First-principles data

Formula  Symmetry  System  lab value  Functional  Remark  Result
AlSb  -  +1.5% [111] uniaxial strain  unstrained AlSb (F-43m): electron mass 0.3 m_e (mean value)  GGA-PBEsol  -  CBM effective mass 0.34 mₑ
NbSiAs  P4/nmm  biaxially strained by +2% in the (001) plane  unstrained NbSiAs (P4/nmm): volume 16.04 Å³/atom (diffraction)  GGA-PBEsol  -  volume 16 Å³/atom
CsCl-type MgLa  -  -2% [001] uniaxial strain  unstrained MgLa (Pm-3m): volume 31.17 Å³/atom (diffraction)  PET-OMat-S (machine-learned potential)  -  volume 31 Å³/atom
LaCuSb2  P4/nmm  in the unit cell of LaAgSb2  -  GGA-PBEsol  doubtful: the k-mesh, or the interpolation on it, may be too coarse  density of states within about 0.2 eV of the Fermi energy 0.275 states/eV per atom
L10 TiAl  -  -  TiAl (phase not stated): resistivity 48.5 μΩ cm (fused sample)  GGA-PBEsol  -  resistivity ρ at 300 K 20 μΩ cm
B2 YRh  Pm-3m  -  -  DFT-LDA  -  density of states within about 0.2 eV of the Fermi energy 0.518 states/eV per atom; Fermi velocity averaged over the Fermi surface 4.891 10⁵ m/s; mean ρ0 × λ over crystal directions 14.16 10⁻¹⁶ Ω m²
defect chalcopyrite HgGa2Se4  I-4  -  -  GGA-PBEsol  -  volume 25 Å³/atom
YAuO2  P6_3/mmc  -  -  DFT-LDA  -  volume 16 Å³/atom
tetragonal SiS2  I-42d  -4.5% biaxial strain in the (001) plane  unstrained SiS2 (I-42d): volume 21.34 Å³/atom (diffraction)  PBE+D3(BJ)  -  volume 20 Å³/atom
inverse perovskite Ba3PbO  -  -  -  GGA-PBEsol  without LO-TO splitting  ω_max(Γ) 160 cm^-1
CuNiAl3  P3m1  -  -  EAM (force field)  -  bulk modulus B 88 GPa
LiPt  P-6m2  -  -  PBE+SOC  doubtful  density of states within about 0.2 eV of the Fermi energy 0.307 states/eV per atom
In  I4/mmm  at p = 4 GPa  In (I4/mmm): bulk modulus 41.8 GPa (synchrotron powder X-ray diffraction to 56 GPa)  PET-OMAD-S (machine-learned potential)  doubtful: it relaxed to a cell whose proportions differ from the given one's by over 8%  bulk modulus B 60 GPa
delafossite CuAlO2  R-3m  -0.75% [11-20] uniaxial strain  -  GGA-PBEsol  -  total energy per atom referenced to zero strain 0.550 meV/atom; uniaxial stress σ (positive in tension) -2.092 GPa
hexagonal diamond Si  P6_3/mmc  -  -  DFT-LDA  -  ΔE vs. the cubic diamond phase 10.66 meV/atom
Sc4Ni3PdSb4  P-43m  -  -  GGA-PBEsol  -  volume 19 Å³/atom
Ta2VCN2  P3m1  -  -  GGA-PBEsol  -  resistivity ρ at 300 K 24 μΩ cm
ZnO  F-43m  [110] axis strained by +2.4%, remaining dimensions unchanged  unstrained ZnO (P63mc): hole mass 0.59 m_e (overall value)  DFT-LDA  -  directional harmonic mean hole mass ⟨1/mh*⟩⁻¹ 0.334 mₑ; total energy per atom referenced to zero strain 4.720 meV/atom; uniaxial stress σ (positive in tension) 5.421 GPa
CsCl-type GaRu  -  -  formation enthalpy -70.8 kJ/mol (powder, high-temperature direct synthesis calorimetry)  PBE+SOC  -  formation energy per atom -0.3 eV/atom
CoNi3Al4  Im-3m  -  -  revTPSS  -  density of states within about 0.4 eV of the Fermi energy 0.456 states/eV per atom; degree of spin polarisation around EF -12.91 %
rock salt MgSe  -  -  bulk modulus 62.8 GPa (powder, energy-dispersive X-ray diffraction under pressure)  PET-OMat-S+D3(BJ) (machine-learned potential)  -  bulk modulus B 66 GPa
rutile RuO2  -  +3% (001) biaxial strain, out-of-plane dimension fixed  -  MACE-MPA-0 (machine-learned potential)  -  total energy per atom referenced to zero strain 26.98 meV/atom; half-trace of the in-plane stress tensor (compression negative) 12.55 GPa
anti-NiAs-type NbN  -  biaxially strained by -2% in the (0001) plane  -  r²SCAN  -  basal-plane resistivity scaling figure of merit (ρ0λ) 31.44 10⁻¹⁶ Ω m²; ρλ product along [001] 22.46 10⁻¹⁶ Ω m²; total energy per atom referenced to zero strain 21.32 meV/atom; half-trace of the in-plane stress tensor (compression negative) -16.48 GPa
InGaAlP3  P3m1  -  -  GFN1-xTB (tight binding)  -  bulk modulus B 71 GPa
alpha-Pt2Si  -  shear strain of +1.12% between the [100] and [001] directions  -  GGA-PBEsol  -  density of states within about 0.2 eV of the Fermi energy 0.249 states/eV per atom; Fermi velocity averaged over the Fermi surface 10.52 10⁵ m/s; direction-averaged ωp 7.270 eV; mean ρ0 × λ over crystal directions 10.69 10⁻¹⁶ Ω m²; total energy per atom referenced to zero strain 0.426 meV/atom; shear stress τ 0.775 GPa
HgPbF4  P4/mmm  -  -  GGA-PBEsol  doubtful: the cell and its end members may not have kept one structure  ΔE_mix vs. Fm-3m PbF2 and Fm-3m HgF2 -6.804 meV/atom
Ag3Rh  P-6m2  -  -  r²SCAN  doubtful  degree of spin polarisation around EF -39.75 %; highest spin moment of any atom 0.449 μ_B
TaWSi4  P4/mmm  -  -  r²SCAN  -  density of states within about 0.2 eV of the Fermi energy 0.195 states/eV per atom; direction-averaged ωp 3.929 eV; ħω_p,ab 4.532 eV; Drude plasma energy ħω_p along the c axis 2.288 eV; mean ρ0 × λ over crystal directions 23.04 10⁻¹⁶ Ω m²; basal-plane resistivity scaling figure of merit (ρ0λ) 17.47 10⁻¹⁶ Ω m²
Pb2Si  Fm-3m  -  -  PET-OMAD-S (machine-learned potential)  -  volume 28 Å³/atom
rock salt CaS  -  +1.2% [001] uniaxial strain  -  GGA-PBE  doubtful  CBM effective mass 0.42 mₑ
anatase (TiO2)  -  at p = 2.5 GPa  TiO2 (I41/amd) at ambient pressure: volume 11.37 Å³/atom (298 K, diffraction)  GGA-PBEsol  -  volume 11 Å³/atom
ZnLa  Pm-3m  in the unit cell of MgLa  -  MACE-MPA-0 (machine-learned potential)  -  bulk modulus B 30 GPa